{"formula": "PbSnSbF", "sg": "Amm2", "xc": "rev-vdW-DF2", "a [Å]": 3.371, "lattice constant b [Å]": 4.087, "lattice parameter c [Å]": 15.49, "mass per unit volume [g/cc]": 7.262, "average nearest-neighbor distance [Å]": 2.869}
{"formula": "trigonal HfVSe4", "sg": "P-3m1", "xc": "PBE+D3(BJ)", "a [Å]": 3.557, "lattice parameter c [Å]": 23.57, "mass per unit volume [g/cc]": 7.013, "average nearest-neighbor distance [Å]": 2.580, "shortest bond length from Hf to its first coordination sphere [Å]": 2.637, "longest Hf–neighbour distance in the first coordination sphere [Å]": 2.638}
{"formula": "rhombohedral Cu2Bi2PNCl2", "sg": "R3m", "case": "under an applied pressure of 1.5 GPa", "xc": "rVV10", "a [Å]": 3.502, "lattice parameter c [Å]": 45.57, "mass per unit volume [g/cc]": 6.805, "average nearest-neighbor distance [Å]": 2.399, "average Cu-site bond length (3 nearest neighbors) [Å]": 2.153}
{"formula": "Zr3Mo2AlN6", "sg": "P3m1", "case": "-1.5% uniaxial strain along [0001]", "xc": "DFT (PBEsol)", "a [Å]": 2.978, "lattice parameter c [Å]": 16.62, "mass per unit volume [g/cc]": 7.503, "average nearest-neighbor distance [Å]": 2.175, "shortest bond length from N to its first coordination sphere [Å]": 2.035, "longest N–neighbour distance in the first coordination sphere [Å]": 2.283}
{"formula": "Ti2HfCN2", "sg": "P3m1", "case": "-3% biaxial strain in the (11-20) plane", "xc": "DFT (PBEsol)", "a [Å]": 3.028, "lattice parameter c [Å]": 7.260, "mass per unit volume [g/cc]": 8.842, "average nearest-neighbor distance [Å]": 2.088, "shortest bond length from C to its first coordination sphere [Å]": 2.089, "longest C–neighbour distance in the first coordination sphere [Å]": 2.202}
{"formula": "monoclinic CrPS4", "sg": "C2/m", "xc": "rev-vdW-DF2", "a [Å]": 10.89, "lattice constant b [Å]": 7.221, "lattice parameter c [Å]": 6.071, "mass per unit volume [g/cc]": 2.941, "average nearest-neighbor distance [Å]": 2.116, "angle β between the conventional lattice vectors a and c [°]": 92.17, "experiment": "a = 10.857, b = 7.248, c = 6.142 Å (powder X-ray diffraction, on the paper's own axes); CrPS4 (C2): density = 2.88 g/cm³ (directly measured density)"}
{"formula": "tetragonal Sr2ZrTiO6", "sg": "P4/mmm", "case": "under an applied pressure of 6 GPa", "xc": "DFT (PBE)", "a [Å]": 5.660, "lattice parameter c [Å]": 4.037, "mass per unit volume [g/cc]": 5.269, "average nearest-neighbor distance [Å]": 2.141, "shortest bond length from O to its first coordination sphere [Å]": 1.938, "longest O–neighbour distance in the first coordination sphere [Å]": 2.064}
{"formula": "covellite CuS", "case": "under uniaxial strain of +1.2% in the [0001] direction", "xc": "DFT (PBE)", "a [Å]": 3.803, "lattice parameter c [Å]": 16.70, "mass per unit volume [g/cc]": 4.555, "average nearest-neighbor distance [Å]": 2.209, "shortest bond length from S to its first coordination sphere [Å]": 2.118, "longest S–neighbour distance in the first coordination sphere [Å]": 2.383, "experiment": "unstrained CuS (covellite, P63/mmc): a = 3.77, c = 16.29 Å, density = 4.76 g/cm³ (natural, 0.14% Fe, 0.11% insoluble)"}
{"formula": "Nd2VCrO6", "sg": "P4/mmm", "case": "at 4 GPa", "xc": "DFT (PBE)", "a [Å]": 3.837, "lattice parameter c [Å]": 7.704, "mass per unit volume [g/cc]": 7.135, "average nearest-neighbor distance [Å]": 2.073, "shortest bond length from Nd to its first coordination sphere [Å]": 2.684, "longest Nd–neighbour distance in the first coordination sphere [Å]": 2.754}
{"formula": "HfO2", "sg": "P42/nmc", "case": "-1% uniaxial strain along [001]", "xc": "DFT (PBEsol)", "a [Å]": 3.569, "lattice parameter c [Å]": 5.093, "mass per unit volume [g/cc]": 10.78, "average nearest-neighbor distance [Å]": 2.071, "shortest bond length from Hf to its first coordination sphere [Å]": 2.071, "longest Hf–neighbour distance in the first coordination sphere [Å]": 2.071, "experiment": "unstrained HfO2 (phase not stated): density = 10 g/cm³"}
{"formula": "rhombohedral Sb2S3", "sg": "R-3m", "case": "+1% isotropic strain within the (0001) plane", "xc": "PBE+D3(BJ)", "a [Å]": 3.917, "lattice parameter c [Å]": 26.89, "mass per unit volume [g/cc]": 4.734, "average nearest-neighbor distance [Å]": 2.714, "shortest bond length from Sb to its first coordination sphere [Å]": 2.673, "longest Sb–neighbour distance in the first coordination sphere [Å]": 2.877, "experiment": "unstrained Sb2S3 (orthorhombic, Pnma): density = 4.6 g/cm³"}
{"formula": "2H-SiC", "case": "+0.75% isotropic strain within the (0001) plane", "xc": "r2SCAN meta-GGA", "a [Å]": 3.098, "lattice parameter c [Å]": 5.042, "mass per unit volume [g/cc]": 3.177, "average nearest-neighbor distance [Å]": 1.894, "shortest bond length from C to its first coordination sphere [Å]": 1.894, "longest C–neighbour distance in the first coordination sphere [Å]": 1.899, "experiment": "unstrained SiC (2H wurtzite, P63mc): density = 3.2 g/cm³ (single crystal, X-ray density, X-ray diffraction); unstrained SiC (α, hexagonal, P63mc): a = 3.082, c = 5.039 Å"}
{"formula": "Zn2SnSiO6", "sg": "R3", "xc": "DFT (PBEsol)", "a [Å]": 5.078, "lattice parameter c [Å]": 13.69, "mass per unit volume [g/cc]": 6.090, "average nearest-neighbor distance [Å]": 1.876, "shortest bond length from Zn to its first coordination sphere [Å]": 1.979, "longest Zn–neighbour distance in the first coordination sphere [Å]": 2.248}
{"formula": "tetragonal Sr2PbTiO6", "sg": "P4/mmm", "xc": "DFT (PBEsol)", "a [Å]": 5.719, "lattice parameter c [Å]": 4.091, "mass per unit volume [g/cc]": 6.531, "average nearest-neighbor distance [Å]": 2.146, "d_min(Pb–any atom) [Å]": 2.046}
{"formula": "triclinic HfTi5N6", "sg": "P-1", "case": "+2.4% isotropic strain within the (100) plane", "xc": "r2SCAN meta-GGA", "a [Å]": 3.109, "lattice constant b [Å]": 6.214, "lattice parameter c [Å]": 6.746, "mass per unit volume [g/cc]": 6.765, "average nearest-neighbor distance [Å]": 2.095, "shortest bond length from Hf to its first coordination sphere [Å]": 2.162}
{"formula": "hexagonal VMoSi", "sg": "P-62m", "case": "under an applied pressure of 3 GPa", "xc": "DFT (PBEsol)", "a [Å]": 6.771, "lattice parameter c [Å]": 3.098, "mass per unit volume [g/cc]": 7.088, "average nearest-neighbor distance [Å]": 2.480}